{"compound": "MgGeO₃ (magnesium metagermanate)", "space_group": "C2/m", "method": "GGA-PBEsol", "volume per atom [Å³ per atom]": 11, "lab value": "MgGeO3 (C2/c): volume 10.88 Å³/atom (293 K, diffraction)"}
{"compound": "CoOPdSe", "space_group": "R3m", "method": "MACE-MPA-0 (machine-learned potential)", "remark": "doubtful: it relaxed to a cell whose proportions differ from the given one's by over 8%", "volume per atom [Å³ per atom]": 15}
{"compound": "BaO₆SrTiZr", "space_group": "Pmm2", "method": "rigid-ion Morse (force field)", "remark": "doubtful", "volume per atom [Å³ per atom]": 13}
{"compound": "Li₂Na₂Nb₃O₁₂Ta", "space_group": "R3", "method": "DFT-LDA", "volume per atom [Å³ per atom]": 11}
{"compound": "BaFe₂P₂", "space_group": "I4/mmm", "method": "GGA-PBEsol", "volume per atom [Å³ per atom]": 17, "lab value": "volume 18.35 Å³/atom (diffraction)"}
{"compound": "GeO₄Si", "space_group": "P4̄2₁m", "method": "MACE-MPA-0 (machine-learned potential)", "volume per atom [Å³ per atom]": 9}
{"compound": "GeSi₄Sn₃", "space_group": "P4̄3m", "method": "GGA-PBEsol", "volume per atom [Å³ per atom]": 25}
{"compound": "AgGa₂LiTe₄", "space_group": "I4̄", "method": "r2SCAN meta-GGA", "volume per atom [Å³ per atom]": 30}
{"compound": "geversite (platinum diantimonide)", "method": "GGA-PBEsol", "volume per atom [Å³ per atom]": 22, "lab value": "volume 22.28 Å³/atom (diffraction)"}
{"compound": "BAl3Sb2As2", "space_group": "Amm2", "method": "PET-OMAD-S (machine-learned potential)", "volume per atom [Å³ per atom]": 23}
{"compound": "In2SbBi", "space_group": "P21/m", "method": "GGA-PBEsol", "volume per atom [Å³ per atom]": 28}
{"compound": "B₃CoHf₃Ru₂", "space_group": "Amm2", "method": "DFT-LDA", "volume per atom [Å³ per atom]": 12}